DFT results

According to PET-OMat-S (machine-learned potential), InZn3 (#194) has a formation energy per atom of 0.08 eV/atom.
According to OFR2, MgSc2Sn (P4/mmm) has an electronic DOS in a window of about ±0.2 eV centered on the Fermi energy of 1.030 states/eV per atom and a Fermi velocity averaged over the Fermi surface of 2.702 10⁵ m/s.
At the DFT (LDA) level, ZnTe (zinc telluride) (#186) (under 4 GPa) shows a mean atomic volume of 25.1 A^3/atom. As measured, ZnTe (F-43m) at ambient pressure has a volume of 28.08 Å³/atom (diffraction).
At the MACE-MPA-0 (machine-learned potential) level, TiNbTa4C3 (#156) shows a formation energy per atom of -0.62 eV/atom.
At the DFT (r2SCAN) level, ThCaRb2O4 (#10) ((010) biaxial strain, ε∥ = +3.6%, ε⊥ = 0) shows a static dielectric constant κ of 17.8.
At the DFT-PBEsol level, In2PdIrMg4 (#187) shows an elastic stiffness constant C33 of 124.5 GPa, an elastic stiffness constant C44 of 23.31 GPa, a polycrystalline Poisson's ratio ν (Hill average) of 0.345, a polycrystalline longitudinal sound velocity of 4.277 km s⁻¹, a shear sound speed (polycrystalline) of 2.080 km s⁻¹ and a Debye temperature from elastic constants of 259.4 K.
According to DD-r2SCANH, fluorite CdF2 (Fm-3m) (-2.25% uniaxial strain along [111], other dimensions held) has a calculated min. direct gap of 8.035 eV. In experiments on unstrained CdF2 (Fm-3m), the smallest direct gap is 8.4 eV.
According to DFT (r2SCAN), Zr2CO (#99) (fixed Zr2CN cell) has an electronic DOS in a window of about ±0.4 eV centered on the Fermi energy of 0.305 states/eV per atom.
According to DFT (r2SCAN), AlTa (#11) has a bulk modulus B of 165 GPa.
At the DFT (r2SCAN) level, SnKP (#156) shows a formation energy per atom of -0.44 eV/atom.
At the SCAN0 level, Ga2AlNP2 (I-4m2) (-1.2% biaxial strain in the (001) plane) shows a calculated min. direct gap of 2.288 eV.
According to rVV10, AuRu2Sc3 (#123) has an electronic DOS in a window of about ±0.4 eV centered on the Fermi energy of 0.444 states/eV per atom.
At the DFT-PBEsol level, ZnHg2Cd3S6 (#156) (remark: without LO-TO splitting) shows a highest phonon wavenumber at q = 0 (without LO–TO splitting) of 319 1/cm.
At the hybrid DFT (HSE06) level, SnAu2S3 (#9) shows a calculated band gap of 1.82 eV.
At the EAM (force field) level, AgCu3 (#139) shows a softest optical mode frequency at q = 0 (negative if unstable) of 127.8 1/cm.
At the DFT-PBEsol level, Nb6AgNaO16 (#5) (remark: doubtful) shows a directional harmonic mean hole mass ⟨1/mh*⟩⁻¹ of 2.909 m_e.
At the hybrid DFT (HSE06) level, AuKRbAs (#40) (under 6 GPa) shows a calculated min. direct gap of 1.544 eV.
According to MACE-MPA-0 (machine-learned potential), Sn2Cd2SSe3 (#25) (fixed Pb2Sn2SSe3 cell) has a softest optical mode frequency at q = 0 (negative if unstable) of -127.5 1/cm.
At the optB86b-vdW level, Sc5SbBi4 (#71) shows a calculated band gap of 0.00 eV.
According to DFT-PBEsol, Al2InSc2N5 (#166) (biaxially strained by -1.2% in the (0001) plane) has a mean atomic volume of 10.1 A^3/atom.
At the N12 level, Sn2InAu (#123) shows an elastic stiffness constant C44 of 20.51 GPa, a polycrystalline Poisson's ratio ν (Hill average) of 0.394, a polycrystalline longitudinal sound velocity of 2.812 km s⁻¹, a shear sound speed (polycrystalline) of 1.178 km s⁻¹ and a Debye temperature from elastic constants of 138.2 K.
According to HSEsol, MgCd3S4 (P3m1) (+3% uniaxial strain along [0001]) has a mean atomic volume of 24.3 A^3/atom.
At the DFT (r2SCAN) level, AlGa3PAs3 (#156) (biaxially strained by +1% in the (0001) plane) (remark: without LO-TO splitting) shows a highest phonon wavenumber at q = 0 (without LO–TO splitting) of 379 1/cm.
According to DFT (r2SCAN), Rh (rhodium) (#194) has a mean atomic volume of 13.7 A^3/atom. As measured, Rh (Fm-3m) has a volume of 13.75 Å³/atom (diffraction).